Simulation summary

Crystal, Symmetry, System, Theory, Remark, Result, observed
AlSc3O, Pmmm, same cell size and shape as Sc3InO, DFT (PBEsol), -, electronic density of states near the Fermi level (within about 0.2 eV) 0.588 states/eV per atom; orientationally averaged unscreened plasma frequency 3.323 eV; direction-averaged resistivity scaling figure of merit (ρ0λ) 16.51 10⁻¹⁶ Ω m², -
VTiC2, R-3m, -, HSE06 hybrid DFT, -, mean atomic volume 9 A^3/atom, -
ScCu4ZnAl2, P4/mmm, on the lattice of TiCu4ZnAl2, r2SCAN meta-GGA, -, electronic density of states near the Fermi level (within about 0.2 eV) 0.342 states/eV per atom, -
AuCsS, Cmcm, -, PET-OMat-S (machine-learned potential), -, mean atomic volume 36 A^3/atom, -
Mg2SSe, R-3m, -, RPA@r2SCAN, -, formation energy from the elements -1.7 eV per atom, -
CuCNTe, P6_3mc, -, vdW-DF2, -, formation energy from the elements 0.2 eV per atom, -
AuAsSe4, P-1, -, rVV10, doubtful, direction-averaged hole mass mh (harmonic mean) 0.727 m0, -
Zn3S2Se, R3m, +3% biaxial strain in the (0001) plane, r2SCAN meta-GGA, -, out-of-plane strain normal to (0001) -1.696 %, -
PbMgSnSe3, Imm2, -, DFT (PBEsol), -, K0 56 GPa, -
MoN, P63/mmc, -2.4% biaxial strain in the (11-20) plane, r2SCAN meta-GGA, -, mean atomic volume 10 A^3/atom, unstrained MoN (P63mc): volume = 10.01 Å³/atom (diffraction)
Na2SnH6, Fm-3m, -, r2SCAN meta-GGA, -, direction-averaged hole mass mh (harmonic mean) 0.680 m0, -
AlGaN2, P4/nmm, -, DD-PBE0, -, calculated minimum vertical band gap 3.609 eV, -
Bi2Ca2RbCs, P4mm, -, DFT (PBEsol), doubtful, direction-averaged hole mass mh (harmonic mean) 2.461 m0, -
Sr2SeTe, R-3m, -, SevenNet-l3i5 (machine-learned potential), -, ΔE relative to P4/mmm -25.31 meV atom⁻¹, -
Y3Zn2CdIn6, C2/m, -, HSE06 hybrid DFT, -, mean atomic volume 23 A^3/atom, -
CdO, P3m1, -, PBE0, -, calculated minimum vertical band gap 1.659 eV, "CdO (rock salt, Fm-3m): smallest direct gap = 2.3 eV"